{"formula": "AlB2-type scandium diboride", "case": "+1.6% biaxial strain in the (10-10) plane, other dimensions held", "xc": "DFT (r2SCAN)", "electron-phonon coupling constant λ": 0.335, "300 K electron mean free path [nm]": 12.09}
{"formula": "tetragonal ruthenium dioxide", "sg": "P4₂/mnm, No. 136", "case": "+1% uniaxial strain along [110]", "xc": "DFT (PBEsol)", "electron-phonon coupling constant λ": 1.228, "300 K electron mean free path [nm]": 4.205}
{"formula": "Mo", "sg": "Im-3m", "case": "at 10 GPa", "xc": "DFT (r2SCAN)", "electron-phonon coupling constant λ": 0.408, "300 K electron mean free path [nm]": 14.20, "experiment": "Mo (bcc, Im-3m) at ambient pressure: electron–phonon coupling constant 0.41 (by McMillan's formula, from McMillan equation with mu* = 0.13)"}
{"formula": "L12 TiRh₃", "xc": "DFT (PBEsol)", "electron-phonon coupling constant λ": 0.390, "300 K electron mean free path [nm]": 7.183}
{"formula": "rock-salt lutetium monosulfide", "xc": "DFT (r2SCAN)", "electron-phonon coupling constant λ": 0.894, "300 K electron mean free path [nm]": 3.539}
{"formula": "A15 V3Pt", "sg": "Pm-3n", "xc": "DFT (r2SCAN)", "remark": "doubtful", "electron-phonon coupling constant λ": 1.827, "300 K electron mean free path [nm]": 0.974}
{"formula": "Li", "sg": "Im-3m", "xc": "DFT (r2SCAN)", "electron-phonon coupling constant λ": 0.432, "300 K electron mean free path [nm]": 12.91, "experiment": "Li (phase not stated): electron–phonon coupling constant 0.45 (point-contact (transport-like) lambda, free-electron model, point-contact spectroscopy)"}
{"formula": "cubic potassium", "sg": "Im3̄m, No. 229", "xc": "DFT (PBEsol)", "electron-phonon coupling constant λ": 0.125, "300 K electron mean free path [nm]": 37.60, "experiment": "electron–phonon coupling constant 0.13 (recommended thermodynamic lambda)"}
{"formula": "Heusler TiRu₂Al", "sg": "Fm3̄m, No. 225", "xc": "DFT (PBEsol)", "electron-phonon coupling constant λ": 0.488, "300 K electron mean free path [nm]": 4.132}
{"formula": "D022 niobium trialuminide", "sg": "I4/mmm, No. 139", "case": "+2% uniaxial strain along [110]", "xc": "DFT (PBEsol)", "remark": "doubtful", "electron-phonon coupling constant λ": 0.075, "300 K electron mean free path [nm]": 41.24}
{"formula": "fcc iridium", "xc": "DFT (PBEsol)", "remark": "doubtful", "electron-phonon coupling constant λ": 0.396, "experiment": "electron–phonon coupling constant 0.34 (by McMillan's formula, from Tc and Debye temperature with mu* = 0.13)"}
{"formula": "body-centered cubic rubidium", "xc": "DFT (PBEsol)", "electron-phonon coupling constant λ": 0.167, "300 K electron mean free path [nm]": 18.74}
{"formula": "CrB-type tungsten monoboride", "xc": "DFT (PBEsol)", "electron-phonon coupling constant λ": 0.674, "300 K electron mean free path [nm]": 5.944}
{"formula": "orthorhombic ordered Hf₀.₅Zr₀.₅TiN", "sg": "Amm2, No. 38", "xc": "DFT (PBEsol)", "electron-phonon coupling constant λ": 0.386, "300 K electron mean free path [nm]": 5.104}
{"formula": "B2 ScMg", "xc": "DFT (PBEsol)", "electron-phonon coupling constant λ": 0.337, "300 K electron mean free path [nm]": 4.191}
{"formula": "AuCu3-type YIn3", "sg": "Pm-3m", "case": "at 8 GPa", "xc": "DFT (r2SCAN)", "electron-phonon coupling constant λ": 0.418, "300 K electron mean free path [nm]": 12.58}
{"formula": "hexagonal AlWC₂ (aluminum tungsten carbide)", "sg": "P6̄m2, No. 187", "xc": "DFT (PBEsol)", "remark": "doubtful", "electron-phonon coupling constant λ": 0.331}
{"formula": "rock-salt ScS", "sg": "Fm-3m", "xc": "DFT (r2SCAN)", "electron-phonon coupling constant λ": 0.916, "300 K electron mean free path [nm]": 2.604, "experiment": "electron–phonon coupling constant 0.61 (rocksalt, ceramic, by McMillan's formula, specific heat with McMillan formula)"}
{"formula": "Pt", "sg": "Fm-3m", "case": "-1.6% uniaxial strain along [110]", "xc": "DFT (r2SCAN)", "electron-phonon coupling constant λ": 0.688, "300 K electron mean free path [nm]": 5.216, "experiment": "unstrained Pt (Fm-3m): electron–phonon coupling constant 0.6 (empirical, from tunnelling, Tc and specific heat)"}
{"formula": "cubic hafnium carbide", "sg": "Fm3̄m, No. 225", "case": "on the lattice of NbC", "xc": "DFT (r2SCAN)", "electron-phonon coupling constant λ": 0.150, "300 K electron mean free path [nm]": 35.95}
{"formula": "rock-salt YSe", "sg": "Fm-3m", "xc": "DFT (PBEsol)", "remark": "doubtful", "electron-phonon coupling constant λ": 0.781}
{"formula": "rock-salt YS", "sg": "Fm-3m", "xc": "DFT (r2SCAN)", "electron-phonon coupling constant λ": 0.742, "300 K electron mean free path [nm]": 4.026}
{"formula": "Au3Cu", "sg": "Pm-3m", "xc": "DFT (r2SCAN)", "electron-phonon coupling constant λ": 0.231, "300 K electron mean free path [nm]": 23.44}
{"formula": "orthorhombic ordered PtGe₀.₅Si₀.₅", "sg": "Pmm2, No. 25", "case": "on the lattice of Ni2GeSi", "xc": "DFT (PBEsol)", "electron-phonon coupling constant λ": 0.126, "300 K electron mean free path [nm]": 40.26}